{"formula": "monoclinic HfP₂O₇", "sg": "P2₁/c", "xc": "r2SCAN", "shear modulus [GPa]": 32, "Young's modulus (Y) [GPa]": 83}
{"formula": "triclinic Ru₄Os₅Ga₃Al₃Si₉", "sg": "P1̄", "xc": "r2SCAN", "net spin moment [μB per atom]": 0.00}
{"formula": "rhombohedral TlScZr₂Se₆", "sg": "R3̄", "xc": "HSE06", "computed Eg [eV]": 1.35}
{"formula": "tetragonal Sr₂LaO₃", "sg": "I4/mmm", "xc": "r²SCAN+rVV10", "difference in %R between polarizations (λ = 633 nm) [points]": 9, "mean interband contribution to Im ε between 800 and 2500 nm": 1.3, "spectrally averaged (700–1350 nm) volume-normalised absorption of a small nanosphere in water [μm² per μm³]": 44.5, "spectrally averaged (400–700 nm) volume-normalised absorption of a small nanosphere in water [μm² per μm³]": 13.0}
{"formula": "rhombohedral AuInAl", "sg": "R3̄m", "xc": "r2SCAN", "computed Eg [eV]": 0.00}
{"formula": "C40 WAl₂", "xc": "r²SCAN, for the best-conducting or the mean polarisation", "remark": "above a zero of ε1 at 0.56 eV that is too damped to count", "lowest plasmon excitation energy (polarization-averaged or polarized along the best-conducting direction) [eV]": 19.50}
{"formula": "hexagonal Nd(OH)₃(213̄0) surface", "sg": "P6₃/m", "xc": "r²SCAN+rVV10", "surface energy σ [J/m^2]": 0.64}
{"formula": "orthorhombic Hf₂B₃", "sg": "Cmcm", "xc": "r²SCAN+rVV10", "atomic volume [Å3/atom]": 11.0}
{"formula": "orthorhombic CaMg₂P₂", "sg": "Pnma", "xc": "r2SCAN", "electronic part of the relative permittivity at the r²SCAN level": 7.29}
{"formula": "Ba2AuP", "sg": "Cmcm", "xc": "r²SCAN+rVV10", "r2SCAN phonon thermal conductivity in the a direction at 300 K from Boltzmann transport theory [W/(m·K)]": 0.63, "phonon thermal conductivity along b at 300 K from r²SCAN Boltzmann transport calculations [W/(m·K)]": 0.54, "c-axis κ_lat at 300 K from first-principles Boltzmann transport (r²SCAN) [W/(m·K)]": 0.78, "Λ at κ_cum/κL = 0.5 (r2SCAN phonon BTE, 300 K) [nm]": 2.6, "lattice contribution to the thermal conductivity at 300 K (directional average, single isotope per element, r2SCAN + BTE) [W/(m·K)]": 0.65, "τ_4ph⁻¹/τ_tot⁻¹ for heat-carrying modes (r2SCAN-BTE, T = 300 K) [%]": 14.1}
{"formula": "tetragonal CuHg₃O₄", "sg": "P4̄", "xc": "r²SCAN+U", "remark": "the magnetic order is undecided", "net spin moment [μB per atom]": 0.00}
{"formula": "monoclinic Cu₂Ta₄O₁₁", "sg": "C2/c", "xc": "PBEsol", "net spin moment [μB per atom]": 0.00}
{"formula": "YTa2O6", "sg": "Pmc21", "case": "(110) surface", "xc": "r2SCAN", "surface energy σ [J/m^2]": 1.15}
{"formula": "rhombohedral CuNbO₃(101̄1) surface", "sg": "R3̄c", "xc": "r2SCAN", "remark": "may be polar", "surface energy σ [J/m^2]": 0.99}
{"formula": "orthorhombic Bi₂Te₃", "sg": "Immm", "xc": "HSE06+D3", "net spin moment [μB per atom]": 0.00}
{"formula": "triclinic Ba₈Fe₇GaSi₄O₂₈(110) surface", "sg": "P1", "xc": "r²SCAN+U", "surface energy σ [J/m^2]": 0.78}
{"formula": "TiTa4B10", "sg": "C2/m", "xc": "r2SCAN", "formation enthalpy [eV/atom]": -0.80}
{"formula": "monoclinic GaSe₂", "sg": "P2₁/c", "xc": "r²SCAN+rVV10", "formation enthalpy [eV/atom]": -0.50}
{"formula": "orthorhombic InGeSiP", "sg": "Pmn2₁", "xc": "r²SCAN+rVV10", "Young's modulus (Y) [GPa]": 116}
{"formula": "ErCoB2", "sg": "Pnma", "xc": "r2SCAN", "remark": "4f moments left out", "net spin moment [μB per atom]": 0.00}
{"formula": "monoclinic Y₂O₃", "sg": "C2/m", "xc": "HSE06", "computed minimum direct band gap [eV]": 5.82, "experiment": "Y2O3 (Ia-3): band gap = 5.6 eV (approximate)"}
{"formula": "Rb4CuCdSnSb", "sg": "Pmma", "case": "temperature: 300", "xc": "r2SCAN", "c-axis κ_lat at 300 K from first-principles Boltzmann transport (r²SCAN) [W/(m·K)]": 0.31}
{"formula": "LiMo3N4", "sg": "R3m", "xc": "r2SCAN", "formation enthalpy [eV/atom]": -0.67}
{"formula": "orthorhombic Ba₃GaN₃", "sg": "Pnma", "case": "temperature: 900, bands: hse06, carriers: electrons, doping: 19", "xc": "phonons at Γ and the response to a field (r²SCAN)", "static dielectric constant used in AMSET": 17.9, "effective polar phonon energy [meV]": 38}
{"formula": "rhombohedral AgCrP₂S₆", "sg": "R3", "xc": "r2SCAN", "bulk modulus B [GPa]": 40}
{"formula": "tetragonal ordered CsSn₀.₅Ge₀.₅(100) surface", "sg": "I4̄c2", "xc": "r2SCAN", "surface energy σ [J/m^2]": 0.19}
{"formula": "tetragonal Pb₉Mn₃O₁₆", "sg": "P4̄n2", "xc": "r²SCAN+U", "formation enthalpy [eV/atom]": -1.48}
{"formula": "tetragonal CuO", "sg": "I4₁/acd", "xc": "r²SCAN+U", "shear modulus [GPa]": 63, "Young's modulus (Y) [GPa]": 168, "experiment": "CuO (C2/c): shear modulus = 47 GPa (polycrystal, measured elastic data extrapolated to full density), Young's modulus = 125 GPa (polycrystal, measured elastic data extrapolated to full density)"}
{"formula": "tetragonal Er₂NiH₆", "sg": "I4/mmm", "xc": "r2SCAN", "atomic volume [Å3/atom]": 8.4}
{"formula": "Rb4Bi3SbF16", "sg": "P1", "xc": "PBEsol", "ρ_calc [g/cc]": 5.86}
{"formula": "MgAlB4", "sg": "Cmmm", "xc": "r2SCAN", "computed Eg [eV]": 0.00, "experiment": "MgAlB4 (phase not stated): band gap = 0 eV (a metal, no gap)"}
{"formula": "rhombohedral Mg₃AlHfTi₃N₈", "sg": "R3̄m", "xc": "r2SCAN", "bulk modulus B [GPa]": 231}